First-principles data

* Co1 Ir1 Ni1 Si6 [Imm2]: DFT-PBEsol atomic volume 13.5 Å³ per atom
* Al1 As2 Ga4 In1 P4 [Cm]: DFT-PBEsol atomic volume 21.8 Å³ per atom
* ordered In₀.₂₅Ga₀.₇₅N [P1]: DFT-PBEsol (remark: doubtful: it relaxed to a cell whose proportions differ from the given one's by over 8%) atomic volume 12.3 Å³ per atom
* As4 Cd1 Mg1 Si2 [I-4]: DFT-PBEsol atomic volume 23.5 Å³ per atom
* ordered Sn₀.₅Si₀.₅ [I-4m2]: DFT-PBE atomic volume 21.9 Å³ per atom
* Mo1 Pd1 S6 Ti1 [Cm]: PBE+D3(BJ) atomic volume 17.5 Å³ per atom
* Ga1 N3 Sc2 [P-3m1]: PET-OMat-S+D3(BJ) (machine-learned potential) atomic volume 10.7 Å³ per atom
* Pb2SnS2Se [C2]: LAK atomic volume 29.7 Å³ per atom
* Ca1 Cl1 Mo1 S2 [I-4m2]: DFT (LDA) atomic volume 22.8 Å³ per atom
* Mo3 Ta1 [Fm-3m]: DFT-PBEsol atomic volume 15.8 Å³ per atom
* ordered GaTe₀.₅Se₀.₅ [R-3m]: DFT-PBEsol atomic volume 22.1 Å³ per atom
* diamond cubic Si [Fd-3m]: PET-MAD-S 1.6 (machine-learned potential) atomic volume 20.2 Å³ per atom [experimental value: volume = 20.02 Å³/atom (diffraction)]
* AlGaF6 [R-3]: rVV10 atomic volume 11.3 Å³ per atom
* Ca2 O6 Ti1 Zr1 [C2/m]: SevenNet-l3i5 (machine-learned potential) atomic volume 12.5 Å³ per atom
* TiTaSi4 [Amm2]: PET-OMat-S (machine-learned potential) atomic volume 14.7 Å³ per atom
* β-cesium lead iodide: PET-MAD-S 1.6 (machine-learned potential) atomic volume 49.2 Å³ per atom [experimental value: CsPbI3 (Pnma): volume = 44.39 Å³/atom (293 K, diffraction)]
* ZrHfO4 [Cmmm]: DFT-PBE atomic volume 12.8 Å³ per atom
* dizirconium silicide (Zr₂Si) [I4/mcm]: PET-OMat-S (machine-learned potential) atomic volume 19.5 Å³ per atom [experimental value: volume = 19.29 Å³/atom (diffraction)]
* Ag1 Ge1 Ti1 [P-62m]: PET-OMat-S (machine-learned potential) atomic volume 17.0 Å³ per atom
* Al8P3As2Sb3 [Pm]: PET-OMAD-S (machine-learned potential) atomic volume 24.0 Å³ per atom
* Bi2 Pb1 Sn1 [P3m1]: SevenNet-l3i5 (machine-learned potential) (remark: doubtful: it relaxed to a cell whose proportions differ from the given one's by over 8%) atomic volume 44.0 Å³ per atom
* hexagonal zinc metatitanate: MACE-MPA-0 (machine-learned potential) atomic volume 10.7 Å³ per atom
* ordered Ta₀.₅Nb₀.₅N [C2]: PET-OMat-S (machine-learned potential) atomic volume 11.0 Å³ per atom
* ordered In₄Se₁.₂₅S₁.₇₅ [Pm]: SevenNet-0 (machine-learned potential) (remark: doubtful: it relaxed to a cell whose proportions differ from the given one's by over 8%) atomic volume 27.9 Å³ per atom